First-principles data

## ScMn$_{4}$Al$_{8}$ (#139), +1% uniaxial strain along [100]
MACE-MPA-0 (machine-learned potential) results
volume: 14.7 Å³/atom
measured: unstrained ScMn4Al8 (I4/mmm): volume 14.99 Å³/atom (diffraction)

## Nb$_{3}$CN$_{2}$ (#59), -3% biaxial strain in the (001) plane
GGA-PBE results
density of states within about 0.4 eV of the Fermi level: 0.444 states/eV per atom
energy relative to the unstrained cell: 34.80 meV/atom
mean in-plane stress, positive in tension: -17.32 GPa

## CdZn$_{3}$SeTe$_{3}$ (#156), at 3 GPa
GGA-PBEsol results
computed smallest direct gap: 0.271 eV

## PdNi$_{5}$Sn$_{2}$ (#25), +6.75% shear strain between [100] and [010]
GGA-PBEsol results
density of states within about 0.2 eV of the Fermi level: 0.663 states/eV per atom

## CsGaS2-mC16 (C2/c), -1.2% biaxial strain in the (001) plane
GLLB-SC results
computed smallest direct gap: 5.591 eV

## MgCdZn$_{2}$O$_{4}$ (#156), P3m1 order with 30% unlike pairs
GGA-PBEsol results
remark: doubtful: the gap is so narrow that the bands may be inverted
mean electron effective mass: 0.14 m_e

## MoSSe (P-6m2)
PBE+D3(BJ) results
mean electron effective mass: 0.65 m_e

## InSbPAs (#25)
GGA-PBEsol results
formation energy: 0.00 eV/atom